Simulation summary

formula & symmetry & case & expt. & theory & remark & result \\
\hline
cubic Co$_{21}$Zr$_{2}$B$_{6}$ & Fm$\bar{3}$m, cubic & - & - & r2SCAN meta-GGA & - & max. atomic moment 2.13 μB; saturation magnetization 1.09 T; spin polarization ratio at the Fermi energy (absolute value) 63 %; energy of the lowest non-ferromagnetic order relative to the ferromagnetic state 19 meV per magnetic atom \\
L12 Pd$_{3}$La & - & - & - & DFT (PBEsol) & - & square-wire resistivity ρ (w = 8 nm, T = 300 K) 16.6 μΩ-cm \\
rhombohedral ZrSc$_{4}$N$_{4}$ & R$\bar{3}$m, rhombohedral & spin-orbit: if heavy & - & r2SCAN meta-GGA & - & logarithmic average phonon frequency ω$_{log}$ 38.9 meV; clean-limit λ$_{L}$ (r2SCAN, SOC-corrected where applicable) 70 nm; r2SCAN superconducting coherence length in the clean limit, including any spin-orbit correction 317 nm; relative width of the superconducting gap distribution on the Fermi surface in r2SCAN, with any spin-orbit coupling correction 36 %; λ⟨ω²⟩ (r2SCAN, with any SOC correction) 873 meV² \\
orthorhombic ordered In$_{0.5}$Al$_{0.5}$N & Pna2$_{1}$, orthorhombic & - & - & r2SCAN meta-GGA & - & ε$_{elec}$ from r2SCAN 5.49 \\
tetragonal Al$_{8}$Cu$_{4}$Th & I4/mmm, tetragonal & - & - & r2SCAN meta-GGA & - & net spin moment 0.00 Bohr magnetons per atom \\
tetragonal GaZr$_{2}$ & I4/mcm, tetragonal & - & - & r2SCAN meta-GGA & - & bulk elastic modulus 112 GPa \\
monoclinic GaDy$_{3}$Te$_{2}$ & C2/m, monoclinic & temperature: 300 & - & Boltzmann equation in r2SCAN & without scattering by electrons; metallic, and in good metals electrons carry most of the heat; the lattice part leaves out scattering by electrons, so may be too high & orientation-averaged phonon thermal conductivity at 300 K from r²SCAN Boltzmann transport calculations 7.93 W/m·K; lattice thermal conductivity along the least conductive direction at 300 K (BTE, r2SCAN) 7.38 W/m·K; κ$_{L}$,max/κ$_{L}$,min at 300 K (r2SCAN, BTE) 1.18 \\
monoclinic ZrNi$_{2}$Ge & P2$_{1}$/c, monoclinic & - & - & r2SCAN meta-GGA & - & enthalpy of formation -0.60 eV atom⁻¹ \\
AsTeSe2 & P1 & - & - & HSE06 hybrid DFT & - & electron complexity factor (HSE06) 2.6; HSE06 conduction-band effective mass in the light-mass direction 0.13 m0; largest principal electron effective mass (HSE06) 1.86 m0; smallest HSE06-calculated vertical energy difference between the electron band and the next band near the CB edge 0.40 eV; assured electron complexity factor (HSE06) 2.6; assured HSE06 electron DOS effective mass 0.61 m0 \\
WC-type NbN & P$\bar{6}$m2, hexagonal & - & NbN (Fm-3m): plasma energy 8.89 eV (film, Drude-Lorentz fit to a published dielectric function) & DFT (PBEsol) & - & ρ$_{ph}$(300 K) along the most conductive axis 27.55 μΩ-cm; resistivity anisotropy ρ$_{max}$/ρ$_{min}$ 1.40; phonon-limited electrical resistivity at 77 K from the Ziman formula 2.02 μΩ-cm; temperature coefficient of resistivity (TCR) due to electron-phonon scattering at 300 K 0.511 % per K; Drude relaxation time at 300 K 56.9 fs; PBEsol plasma energy 1.68 eV \\
orthorhombic SnMg$_{2}$SiN$_{4}$ & Pmn2$_{1}$, orthorhombic & - & - & r2SCAN meta-GGA & - & theoretical density 4.31 g/cm3; energy above the lowest-energy combination of other phases 32 meV per atom; cohesive energy of the solid 4.72 eV atom⁻¹ \\
tetragonal BeCd$_{4}$Se$_{5}$ & I$\bar{4}$, tetragonal & - & - & r2SCAN meta-GGA & - & bulk elastic modulus 56 GPa \\
orthorhombic Zr$_{6}$ON$_{2}$ & Pnnm, orthorhombic & (103) facet & - & r2SCAN meta-GGA & - & E$_{surf}$ 2.02 J m-2 \\
cubic Ru$_{2}$Bi$_{2}$O$_{7}$ & Fd$\bar{3}$m, cubic & - & - & DFT (PBEsol) & - & bulk elastic modulus 194 GPa \\
wurtzite CdSe & P6$_{3}$mc, hexagonal & - & electronic permittivity 6.4 & r2SCAN meta-GGA & - & ε$_{elec}$ from r2SCAN 6.40 \\
X2-Sc2SiO5 & C2/c & - & - & HSE06 hybrid DFT & - & HSE06 BTE lattice thermal conductivity κ$_{L}$ in the best-conducting direction at 300 K 3.49 W/m·K \\
monoclinic InNb$_{4}$Ti & C2/m, monoclinic & - & - & r2SCAN meta-GGA & - & bulk elastic modulus 149 GPa \\
Mn12Ru17 & I-43m & - & - & r2SCAN meta-GGA & - & bulk elastic modulus 198 GPa \\
orthorhombic MgHo$_{2}$ & Cmcm, orthorhombic & - & - & r2SCAN+rVV10 & - & elastic shear modulus 18 GPa; Young's modulus 48 GPa \\
Zn(N3)2 & P21/c & (012) surface & - & r2SCAN+rVV10 & - & E$_{surf}$ 0.27 J m-2 \\
κ-Al$_{2}$O$_{3}$ & - & - & - & DD-RSH-CAM & - & calculated DD-RSH-CAM minimum direct gap minus fundamental gap 0.00 eV \\
orthorhombic Cd$_{3}$K$_{2}$Te$_{4}$ & Pnma, orthorhombic & - & - & r2SCAN+rVV10 & - & elastic shear modulus 11 GPa; Young's modulus 27 GPa \\
hexagonal ordered Hf$_{0.75}$Zr$_{0.25}$N & P$\bar{6}$m2, hexagonal & - & - & r2SCAN meta-GGA & - & bulk elastic modulus 268 GPa \\
rhombohedral Nb$_{7}$Sr$_{6}$O$_{21}$ & R$\bar{3}$, rhombohedral & - & - & r2SCAN meta-GGA & - & elastic shear modulus 100 GPa; Young's modulus 256 GPa \\
tetragonal Ag$_{2}$Mg$_{4}$Ca & I4/mmm, tetragonal & - & - & r2SCAN meta-GGA & - & enthalpy of formation -0.08 eV atom⁻¹ \\
chalcopyrite AlAgS$_{2}$ & I$\bar{4}$2d, tetragonal & - & - & HSE06 with spin-orbit coupling where it matters, at 300 K & - & hole density-of-states effective mass (HSE06) 5.88 m0 \\
tetragonal GaInAg$_{2}$Te$_{4}$ & I$\bar{4}$, tetragonal & - & - & Boltzmann equation in r2SCAN & - & ratio of coherence conductivity κ$_{c}$ to total lattice thermal conductivity κ$_{L}$ at 300 K (BTE with the r2SCAN functional) 4.45 %; κ$_{L}$,max/κ$_{L}$,min at 300 K (r2SCAN, BTE) 1.04; lattice thermal conductivity along the least conductive direction at 300 K (BTE, r2SCAN) 1.68 W/m·K; mean phonon Γ/ω at 300 K (r2SCAN BTE) 4.00 %; orientation-averaged phonon thermal conductivity at 300 K from r²SCAN Boltzmann transport calculations 1.73 W/m·K; average lattice thermal conductivity at 300 K for a grain size of 20 nm (r2SCAN) 0.548 W/m·K \\
orthorhombic ordered Mg$_{0.75}$Zn$_{0.25}$S & Pmn2$_{1}$, orthorhombic & - & - & r2SCAN+rVV10 & - & bulk elastic modulus 65 GPa \\
Ti6Ga2N & P-3m1 & - & - & r2SCAN meta-GGA & - & enthalpy of formation -0.78 eV atom⁻¹ \\
Cd3Te2Se & Imm2 & temperature: 600, bands: hse06, carriers: holes, doping: 19 & - & perturbation theory (r2SCAN) & - & high-frequency dielectric constant ε$_{∞}$ used in the AMSET calculation 7.2 \\
trigonal AlGaAg$_{2}$O$_{4}$ & P$\bar{3}$m1, trigonal & - & - & ensemble Monte Carlo (on r2SCAN's valleys corrected by HSE06) & - & μ$_{e}$ along the field (Monte Carlo) 390 cm²/Vs; average carrier energy for electrons under a 300 kV/cm applied field 0.371 eV; average electron velocity over the first 50 nm at 300 kV/cm 2.41 10⁷ cm/s; electron drift velocity at 300 kV/cm 2.34 10⁷ cm/s \\
Ge3As2O9 & P63/m & - & - & the Bethe-Salpeter equation for an X-ray absorption spectrum (on r2SCAN's bands) & at one of O's 2 sites & σ$_{abs}$ at the first O K-edge XAS peak (BSE) 2.15 Mb \\